Simulation summary

compound	symmetry	experiment	method	K0 [GPa]
AlAsO4	P3121	bulk modulus = 36 GPa (low-quartz type, single crystal, single-crystal X-ray diffraction in diamond-anvil cell)	r²SCAN+rVV10	38
CoSbS	P213, #198	-	r²SCAN+rVV10	125
AgCu3Al4Se8	P1, #1	-	r²SCAN+rVV10	72
Cu2SiSe3	Cc, #9	-	r2SCAN	72
MgMnAlO4	Imma, #74	-	r2SCAN	179
ZrTa2Se6	P-31m, #162	-	r²SCAN+D4	37
Sr8V6O19	Pmmm, #47	-	r2SCAN	156
CdZnGe2Sb4	I-4, #82	-	r²SCAN+rVV10	52